Ca3Pd6Sn2Pb (C2/m) | r²SCAN | ΔHf -0.68 eV per atom
InGa3Te3S (P3m1), at 1.5 GPa | DD-PBE0 | calculated minimum direct band gap 1.133 eV
InGa2AlO6 (R-3), at 10 GPa | PET-OMat-S+D3(BJ) (machine-learned potential) | volume 10.1 Å³/atom
ZnNbF₆ (P312), under 20 GPa | LDA | density of states within about 0.2 eV of the Fermi energy 1.069 states/eV per atom
TaAlPt₃ (Cmcm) | SevenNet-0 (machine-learned potential) | lowest zone-center optical phonon frequency (negative if imaginary) -34.63 cm⁻¹
K2YO6I (Fm-3m), +3% biaxial strain in the (001) plane, other dimensions held | MACE-MPA-0 (machine-learned potential) (remark: without LO-TO splitting) | top zone-centre optical mode 653 cm⁻¹
MgNiPtZn (F-43m) | PBEsol (remark: doubtful: the cell is unstable against strain in DFT) | stiffness matrix element C11 128.9 GPa | stiffness matrix element C12 157.1 GPa | stiffness matrix element C44 90.97 GPa
rhombohedral LaFeO₃ | r2SCAN+rVV10 | DOS spin polarization near EF -17.38 % | maximum local spin moment 3.996 μB [experimental value: LaFeO3 (orthorhombic perovskite, Pnma): ordered moment = 4.6 μB (for Fe)]